Relaxed structures from a DFT study of Be on Zr's site in ZrO2 (P21/c)

They can include metastable forms and reference structures, such as a clean host or a free molecule. Learned potentials proposed many of the starting structures, and made any amorphous part.

A periodic cell (BeO48Zr23, charge +2), relaxed in r2SCAN with forces of up to 0.46 eV/Å left:
72
Lattice="6.0144 -5.2253 -5.2696 6.0144 5.2253 -5.2696 3.4302 0 10.5104" pbc="T T T"
O 8.626 0.918 -7.134
Zr 10.24 -0.302 -6.782
Zr 7.365 2.418 -6.388
O 9.037 -1.806 -5.94
O 10.941 1.296 -5.446
O 6.304 -1.228 -5.213
O 11.44 -1.242 -5.159
O 6.313 3.947 -5.069
O 8.138 1.679 -4.508
Zr 9.801 2.834 -4.182
Zr 10.014 -2.303 -4.136
Zr 6.937 0.214 -3.767
Zr 12.149 0.277 -3.765
Be 6.971 4.38 -3.666
O 8.621 -1.009 -3.413
O 6.866 -4.293 -3.258
O 5.509 -3.945 -2.759
O 5.366 1.313 -2.772
O 10.536 1.358 -2.795
O 5.798 -1.353 -2.568
O 11.038 -1.297 -2.551
O 5.876 3.838 -2.538
O 7.716 -4.073 -2.082
O 7.744 0.934 -1.895
O 12.905 0.985 -1.906
O 2.497 0.922 -1.789
Zr 4.2 -0.176 -1.571
Zr 9.442 -0.184 -1.56
Zr 14.608 -0.163 -1.498
Zr 6.529 2.363 -1.133
Zr 6.429 -2.657 -1.032
O 3.071 -1.717 -0.809
O 8.178 -1.619 -0.793
O 8.165 3.607 -0.777
O 10.112 1.306 -0.157
O 4.908 1.31 -0.131
O 5.378 -1.23 0.103
O 10.563 -1.243 0.063
O 7.326 -3.532 0.664
O 12.501 1.696 0.73
O 7.281 1.723 0.759
Zr 8.994 -2.35 1.032
Zr 8.975 2.878 1.096
Zr 6.077 0.25 1.502
Zr 11.258 0.258 1.476
O 7.743 -0.913 1.823
O 2.505 -0.981 1.875
O 12.903 -0.961 1.891
O 7.793 4.345 1.861
O 9.655 -3.85 2.4
O 4.473 1.372 2.46
O 9.691 1.365 2.472
O 4.927 -1.305 2.72
O 10.105 -1.295 2.663
O 10.124 3.921 2.75
O 6.844 0.962 3.369
Zr 3.405 -0.245 3.679
Zr 8.54 -0.154 3.684
Zr 10.691 -2.759 3.976
Zr 5.649 -2.809 4.125
Zr 5.654 2.425 4.147
O 7.321 -1.614 4.461
O 7.359 3.582 4.489
O 9.237 -3.776 4.983
O 4.038 1.289 5.049
O 9.21 1.294 5.105
O 4.526 -1.255 5.348
O 6.383 1.726 6.024
Zr 8.151 -2.342 6.244
Zr 8.118 2.826 6.335
Zr 5.192 0.22 6.737
O 6.902 -0.88 7.063

A periodic cell (BeO96Zr47, charge +2), relaxed in r2SCAN with forces of up to 0.19 eV/Å left:
144
Lattice="-4.2916 10.4506 -5.2504 -4.2916 -10.4506 -5.2504 -6.8758 0 10.5295" pbc="T T T"
Be -7.625 -0.868 -8.889
O -7.725 0.913 -8.465
O -9.068 1.271 -7.98
O -8.711 -1.409 -7.762
O -6.891 1.125 -7.289
O -6.914 -4.321 -7.082
Zr -10.354 -0.301 -6.749
Zr -8.122 -2.873 -6.318
Zr -8.173 2.542 -6.215
O -6.445 -1.654 -6.005
O -6.431 3.546 -5.977
O -4.515 -9.037 -5.487
O -4.546 -3.952 -5.365
O -4.585 1.242 -5.405
O -9.697 1.273 -5.381
O -4.545 6.47 -5.356
O -9.218 -1.285 -5.117
O -7.319 1.657 -4.492
O -7.345 -3.518 -4.432
O -7.359 6.924 -4.433
Zr -5.613 -7.601 -4.231
Zr -10.785 -2.399 -4.107
Zr -5.632 -2.399 -4.132
Zr -5.616 2.815 -4.123
Zr -5.636 8.027 -4.137
Zr -8.556 -5.025 -3.717
Zr -3.389 -5.02 -3.72
Zr -8.545 0.192 -3.71
Zr -3.386 0.19 -3.72
Zr -8.554 5.447 -3.677
Zr -3.409 5.425 -3.731
O -6.826 -6.117 -3.437
O -11.98 -0.873 -3.399
O -6.834 -0.914 -3.389
O -6.86 4.285 -3.388
O -10.125 -3.888 -2.715
O -4.955 -3.901 -2.731
O -10.118 1.323 -2.728
O -4.957 1.32 -2.734
O -4.984 6.526 -2.722
O -4.527 -6.6 -2.514
O -4.482 -1.36 -2.501
O -9.648 -1.347 -2.485
O -9.68 3.862 -2.467
O -4.489 3.862 -2.505
O -2.616 -4.353 -1.828
O -7.803 -4.348 -1.802
O -7.775 0.881 -1.812
O -2.616 0.882 -1.818
O -7.8 6.095 -1.783
O -12.985 0.882 -1.724
Zr -6.099 -5.429 -1.527
Zr -11.242 -0.217 -1.495
Zr -6.053 -0.239 -1.502
Zr -6.068 4.986 -1.504
Zr -8.985 -2.826 -1.078
Zr -3.812 -2.845 -1.087
Zr -8.959 2.372 -1.098
Zr -3.822 2.375 -1.101
Zr -9.005 7.601 -1.075
O -7.258 -6.951 -0.77
O -12.406 -1.746 -0.778
O -7.253 -1.737 -0.777
O -2.072 -1.733 -0.782
O -7.254 3.471 -0.783
O -2.117 3.538 -0.804
O -7.26 8.702 -0.78
O -12.46 3.388 -0.631
O -10.555 -3.958 -0.095
O -5.399 -3.964 -0.1
O -10.579 1.282 -0.085
O -5.374 1.26 -0.096
O -10.56 6.469 -0.084
O -5.406 6.48 -0.088
O -10.078 -6.499 0.116
O -10.086 -1.267 0.144
O -4.903 -1.283 0.134
O -4.919 3.938 0.125
O -4.943 -6.488 0.159
O -10.057 3.962 0.158
O -8.239 -8.737 0.839
O -13.379 -3.521 0.831
O -8.216 -3.509 0.838
O -8.234 1.729 0.837
O -3 1.69 0.8
O -8.23 6.985 0.845
Zr -6.535 -7.645 1.142
Zr -11.669 -2.409 1.116
Zr -6.484 -2.409 1.121
Zr -6.487 2.819 1.122
Zr -11.478 2.896 1.166
Zr -9.416 -5.005 1.524
Zr -9.391 0.199 1.536
Zr -4.231 0.206 1.539
Zr -9.372 5.481 1.565
O -7.68 -0.894 1.835
O -7.666 4.354 1.824
O -7.736 -6.167 1.898
O -12.956 -0.983 1.904
O -2.514 -0.918 1.864
O -12.887 4.183 1.905
O -10.976 -3.885 2.529
O -5.861 -3.913 2.55
O -11.007 1.338 2.506
O -5.8 1.32 2.523
O -10.99 6.558 2.546
O -10.538 -6.568 2.711
O -5.343 -1.361 2.766
O -10.544 -1.346 2.761
O -10.474 3.892 2.768
O -5.345 3.865 2.752
O -10.513 9.113 2.804
O -3.417 0.907 3.428
O -8.68 -4.4 3.481
O -8.674 0.846 3.458
O -8.645 6.108 3.464
Zr -12.089 -5.41 3.734
Zr -12.063 -0.284 3.726
Zr -6.926 -0.236 3.748
Zr -6.917 5.001 3.742
Zr -6.967 -5.479 3.775
Zr -12.075 4.999 3.768
Zr -9.937 -8.011 4.03
Zr -9.834 -2.852 4.185
Zr -9.848 2.361 4.175
Zr -4.679 2.38 4.157
Zr -9.851 7.618 4.189
O -8.124 3.473 4.436
O -8.119 -1.755 4.47
O -6.258 1.254 5.126
O -10.903 -6.474 5.36
O -10.931 -1.292 5.382
O -5.795 -1.286 5.403
O -10.943 3.927 5.388
O -10.888 9.156 5.497
O -9.068 -3.54 6.086
O -9.112 1.72 6.068
Zr -7.382 2.827 6.324
Zr -7.368 -2.397 6.402
Zr -5.133 0.193 6.795
O -8.543 -0.891 7.119
O -8.561 4.334 7.083
O -6.704 1.336 7.713
Zr -7.759 -0.191 9.07

A periodic cell (BeO48Zr23, charge -1, atomic moments summing to 0.8 μB), relaxed in r2SCAN with forces of up to 0.29 eV/Å left:
72
Lattice="6.0144 -5.2253 -5.2696 6.0144 5.2253 -5.2696 3.4302 0 10.5104" pbc="T T T"
O 8.478 0.829 -7.047
Zr 10.27 -0.167 -6.824
Zr 7.32 -2.846 -6.391
Zr 7.309 2.438 -6.373
O 9.102 -1.761 -6.099
O 10.899 1.266 -5.335
O 6.198 3.893 -5.288
O 6.279 -1.268 -5.164
O 11.444 -1.255 -5.195
O 8.055 -3.427 -4.386
O 8.067 1.763 -4.431
Zr 9.878 -2.365 -4.201
Zr 9.791 2.861 -4.166
Zr 6.881 0.223 -3.759
Zr 12.073 0.241 -3.747
O 8.641 -0.883 -3.505
Be 7.18 4.873 -2.91
O 5.347 1.397 -2.752
O 10.464 1.359 -2.753
O 5.16 -3.78 -2.633
O 5.942 3.936 -2.561
O 5.875 -1.319 -2.537
O 10.976 -1.322 -2.549
O 12.818 0.906 -1.864
O 7.567 -4.498 -1.812
O 7.66 0.845 -1.818
O 2.525 0.864 -1.788
Zr 4.259 -0.24 -1.551
Zr 9.395 -0.219 -1.543
Zr 14.6 -0.188 -1.543
Zr 6.46 -2.876 -1.16
Zr 6.493 2.389 -1.121
O 8.244 -1.801 -0.901
O 8.25 3.46 -0.853
O 3.064 -1.747 -0.819
O 4.902 1.267 -0.13
O 10.052 1.266 -0.132
O 5.389 -1.27 0.09
O 10.535 -1.258 0.098
O 7.244 -3.486 0.771
O 12.37 1.746 0.795
O 7.229 1.751 0.789
Zr 8.969 -2.404 1.06
Zr 8.976 2.85 1.078
Zr 6.057 0.222 1.499
Zr 11.204 0.225 1.524
O 7.781 -0.87 1.762
O 12.943 -0.871 1.812
O 7.786 4.353 1.793
O 2.542 -0.882 1.86
O 9.676 -3.897 2.427
O 4.47 1.352 2.491
O 9.614 1.358 2.489
O 10.088 -1.353 2.717
O 4.946 -1.325 2.715
O 10.149 3.89 2.671
O 6.811 0.9 3.403
Zr 3.421 -0.19 3.726
Zr 8.527 -0.228 3.717
Zr 5.627 -2.828 4.146
Zr 5.642 2.416 4.144
O 7.307 -1.683 4.426
O 7.284 3.573 4.438
O 9.092 -3.822 4.965
O 9.176 1.245 5.124
O 4.063 1.286 5.11
O 4.536 -1.246 5.344
O 6.407 1.75 6.045
Zr 8.171 -2.481 6.341
Zr 8.163 2.915 6.303
Zr 5.25 0.216 6.75
O 6.967 -0.877 7.059

A periodic cell (BeO48Zr23, charge +1, atomic moments summing to 0.9 μB), relaxed in r2SCAN with forces of up to 0.68 eV/Å left:
72
Lattice="6.0144 -5.2253 -5.2696 6.0144 5.2253 -5.2696 3.4302 0 10.5104" pbc="T T T"
O 8.523 0.855 -7.086
Zr 10.266 -0.208 -6.821
Zr 7.357 2.412 -6.377
O 9.031 -1.828 -5.948
O 10.926 1.275 -5.357
O 6.302 -1.243 -5.196
O 11.435 -1.24 -5.177
O 6.327 3.977 -5.074
O 8.131 1.689 -4.498
Zr 10 -2.298 -4.164
Zr 9.817 2.817 -4.173
Zr 6.924 0.222 -3.771
Zr 12.139 0.269 -3.751
Be 7.006 4.514 -3.674
O 7.23 -4.207 -3.415
O 8.632 -0.98 -3.43
O 5.365 1.364 -2.768
O 10.538 1.356 -2.761
O 5.163 -3.783 -2.61
O 5.842 -1.289 -2.56
O 11.033 -1.304 -2.551
O 5.902 3.917 -2.551
O 7.765 -4.122 -2.091
O 7.736 0.946 -1.89
O 12.921 0.992 -1.917
O 2.493 0.905 -1.786
Zr 4.209 -0.191 -1.566
Zr 9.415 -0.2 -1.556
Zr 14.625 -0.16 -1.508
Zr 6.378 -2.738 -1.116
Zr 6.524 2.395 -1.149
O 3.075 -1.728 -0.809
O 8.162 -1.648 -0.824
O 8.174 3.609 -0.769
O 4.912 1.298 -0.144
O 10.089 1.293 -0.146
O 5.388 -1.259 0.089
O 10.545 -1.256 0.068
O 7.333 -3.592 0.596
O 12.46 1.69 0.745
O 7.268 1.727 0.752
Zr 8.962 -2.375 1.004
Zr 8.972 2.87 1.1
Zr 6.075 0.239 1.48
Zr 11.222 0.248 1.491
O 7.736 -0.93 1.816
O 2.531 -1.026 1.897
O 12.894 -0.947 1.882
O 7.786 4.33 1.867
O 9.659 -3.864 2.386
O 4.472 1.365 2.439
O 9.651 1.363 2.475
O 4.955 -1.312 2.722
O 10.079 -1.313 2.666
O 10.13 3.913 2.746
O 6.834 0.947 3.366
Zr 3.434 -0.257 3.684
Zr 8.522 -0.184 3.707
Zr 10.696 -2.753 3.982
Zr 5.659 -2.82 4.15
Zr 5.664 2.422 4.142
O 7.321 -1.638 4.472
O 7.368 3.587 4.485
O 9.231 -3.784 4.981
O 4.072 1.279 5.045
O 9.198 1.294 5.112
O 4.534 -1.262 5.356
O 6.403 1.735 6.026
Zr 8.178 -2.415 6.321
Zr 8.136 2.87 6.344
Zr 5.221 0.222 6.739
O 6.925 -0.886 7.068

A periodic cell (BeO48Zr23, charge +1, atomic moments summing to 0.9 μB), relaxed in r2SCAN with forces of up to 0.68 eV/Å left:
72
Lattice="6.0144 -5.2253 -5.2696 6.0144 5.2253 -5.2696 3.4302 0 10.5104" pbc="T T T"
O 8.522 0.854 -7.085
Zr 10.263 -0.214 -6.816
Zr 7.355 2.412 -6.376
O 9.031 -1.829 -5.945
O 10.926 1.274 -5.355
O 6.303 -1.246 -5.194
O 11.434 -1.241 -5.174
O 6.325 3.976 -5.076
O 8.131 1.691 -4.496
Zr 10.001 -2.3 -4.159
Zr 9.816 2.817 -4.173
Zr 6.925 0.222 -3.77
Zr 12.139 0.269 -3.75
Be 7.01 4.523 -3.678
O 7.203 -4.201 -3.431
O 8.632 -0.981 -3.427
O 5.364 1.361 -2.767
O 10.537 1.356 -2.76
O 5.163 -3.787 -2.605
O 5.843 -1.293 -2.56
O 11.031 -1.303 -2.548
O 5.898 3.915 -2.547
O 7.791 -4.078 -2.133
O 7.737 0.947 -1.891
O 12.922 0.995 -1.92
O 2.495 0.904 -1.785
Zr 4.21 -0.193 -1.564
Zr 9.415 -0.199 -1.552
Zr 14.623 -0.162 -1.509
Zr 6.381 -2.74 -1.114
Zr 6.523 2.394 -1.148
O 3.074 -1.729 -0.808
O 8.159 -1.643 -0.817
O 8.17 3.617 -0.77
O 4.913 1.298 -0.143
O 10.09 1.294 -0.145
O 5.389 -1.261 0.089
O 10.545 -1.256 0.069
O 7.338 -3.601 0.589
O 7.272 1.724 0.749
O 12.461 1.687 0.745
Zr 8.965 -2.375 1.004
Zr 8.973 2.87 1.099
Zr 6.08 0.238 1.48
Zr 11.222 0.247 1.492
O 7.734 -0.937 1.821
O 2.531 -1.018 1.895
O 12.892 -0.95 1.886
O 7.783 4.326 1.87
O 9.661 -3.866 2.385
O 4.484 1.365 2.44
O 9.652 1.363 2.475
O 4.951 -1.311 2.723
O 10.079 -1.315 2.668
O 10.13 3.912 2.745
O 6.84 0.948 3.365
Zr 3.431 -0.253 3.68
Zr 8.522 -0.187 3.708
Zr 10.695 -2.757 3.982
Zr 5.666 2.421 4.142
Zr 5.658 -2.818 4.15
O 7.319 -1.636 4.477
O 7.366 3.588 4.488
O 9.224 -3.785 4.976
O 4.071 1.28 5.042
O 9.2 1.292 5.113
O 4.533 -1.262 5.356
O 6.405 1.732 6.025
Zr 8.179 -2.417 6.322
Zr 8.136 2.869 6.345
Zr 5.222 0.221 6.739
O 6.924 -0.89 7.071

A periodic cell (BeO48Zr23, charge +2), relaxed in HSE06 with forces of up to 0.10 eV/Å left:
72
Lattice="6.0144 -5.2253 -5.2696 6.0144 5.2253 -5.2696 3.4302 0 10.5104" pbc="T T T"
O 8.631 0.924 -7.148
Zr 10.229 -0.304 -6.777
Zr 7.37 2.416 -6.386
O 9.031 -1.799 -5.926
O 10.95 1.303 -5.45
O 6.287 -1.223 -5.209
O 11.428 -1.231 -5.154
O 6.308 3.933 -5.048
O 8.151 1.656 -4.53
Zr 9.794 2.831 -4.184
Zr 10.023 -2.289 -4.134
Zr 6.944 0.213 -3.768
Zr 12.154 0.285 -3.761
Be 6.966 4.359 -3.646
O 8.625 -1.009 -3.401
O 6.849 -4.328 -3.216
O 5.55 -3.957 -2.768
O 5.381 1.301 -2.784
O 10.55 1.362 -2.797
O 5.783 -1.359 -2.565
O 11.03 -1.297 -2.542
O 5.861 3.816 -2.527
O 7.682 -4.084 -2.1
O 7.756 0.943 -1.912
O 12.909 1.001 -1.922
O 2.51 0.937 -1.81
Zr 4.197 -0.178 -1.582
Zr 9.442 -0.186 -1.563
Zr 14.598 -0.161 -1.504
Zr 6.538 2.353 -1.132
Zr 6.426 -2.65 -1.022
O 3.06 -1.7 -0.789
O 8.172 -1.607 -0.778
O 8.164 3.615 -0.761
O 10.131 1.304 -0.165
O 4.927 1.31 -0.142
O 5.371 -1.231 0.111
O 10.552 -1.242 0.07
O 7.329 -3.534 0.659
O 7.295 1.708 0.742
O 12.512 1.684 0.713
Zr 8.988 -2.343 1.03
Zr 8.97 2.885 1.098
Zr 6.081 0.258 1.501
Zr 11.267 0.262 1.481
O 7.735 -0.915 1.837
O 2.49 -1.02 1.9
O 12.9 -0.975 1.911
O 7.784 4.338 1.875
O 9.676 -3.843 2.382
O 4.479 1.372 2.442
O 9.706 1.37 2.464
O 4.909 -1.301 2.731
O 10.092 -1.288 2.665
O 10.107 3.927 2.765
O 6.852 0.982 3.351
Zr 3.398 -0.25 3.68
Zr 8.533 -0.15 3.677
Zr 10.692 -2.753 3.956
Zr 5.651 -2.81 4.13
Zr 5.66 2.425 4.152
O 7.311 -1.596 4.478
O 7.357 3.601 4.511
O 9.242 -3.76 4.949
O 4.052 1.293 5.033
O 9.222 1.298 5.092
O 4.512 -1.254 5.36
O 6.394 1.71 6.001
Zr 8.147 -2.337 6.231
Zr 8.119 2.824 6.333
Zr 5.2 0.224 6.734
O 6.89 -0.891 7.078

A periodic cell (BeO48Zr23, charge +2), relaxed in DD-RSH-CAM with forces of up to 0.11 eV/Å left:
72
Lattice="6.0144 -5.2253 -5.2696 6.0144 5.2253 -5.2696 3.4302 0 10.5104" pbc="T T T"
O 8.64 0.936 -7.163
Zr 10.224 -0.303 -6.78
Zr 7.377 2.418 -6.387
O 9.025 -1.793 -5.912
O 10.96 1.307 -5.453
O 6.277 -1.222 -5.205
O 11.413 -1.224 -5.143
O 6.297 3.922 -5.029
O 8.162 1.641 -4.549
Zr 9.787 2.831 -4.184
Zr 10.024 -2.283 -4.127
Zr 6.95 0.213 -3.773
Zr 12.161 0.293 -3.764
Be 6.961 4.35 -3.634
O 8.627 -1.007 -3.391
O 6.844 -4.358 -3.202
O 5.569 -3.965 -2.765
O 5.394 1.294 -2.795
O 10.563 1.362 -2.804
O 5.771 -1.365 -2.559
O 11.019 -1.292 -2.533
O 5.842 3.81 -2.513
O 7.677 -4.084 -2.113
O 7.763 0.953 -1.928
O 12.919 1.012 -1.936
O 2.523 0.954 -1.832
Zr 4.193 -0.183 -1.585
Zr 9.435 -0.185 -1.559
Zr 14.588 -0.161 -1.501
Zr 6.547 2.349 -1.136
Zr 6.43 -2.647 -1.02
O 3.052 -1.685 -0.772
O 8.166 -1.599 -0.771
O 8.153 3.623 -0.74
O 4.945 1.313 -0.154
O 10.148 1.303 -0.174
O 5.364 -1.236 0.117
O 10.542 -1.244 0.077
O 7.337 -3.54 0.647
O 7.303 1.701 0.729
O 12.524 1.674 0.696
Zr 8.981 -2.338 1.025
Zr 8.962 2.89 1.104
Zr 6.084 0.258 1.495
Zr 11.274 0.266 1.479
O 7.729 -0.922 1.85
O 2.472 -1.05 1.926
O 12.889 -0.985 1.924
O 7.775 4.333 1.891
O 9.697 -3.834 2.364
O 4.489 1.371 2.428
O 9.719 1.373 2.454
O 4.895 -1.3 2.74
O 10.078 -1.282 2.672
O 10.092 3.933 2.778
O 6.859 0.995 3.331
Zr 3.39 -0.256 3.685
Zr 8.527 -0.146 3.678
Zr 10.696 -2.748 3.945
Zr 5.657 -2.813 4.128
Zr 5.661 2.424 4.149
O 7.304 -1.585 4.491
O 7.348 3.612 4.527
O 9.253 -3.754 4.934
O 4.067 1.29 5.019
O 9.234 1.302 5.081
O 4.497 -1.255 5.37
O 6.404 1.696 5.981
Zr 8.146 -2.336 6.227
Zr 8.114 2.826 6.338
Zr 5.208 0.225 6.731
O 6.883 -0.903 7.091
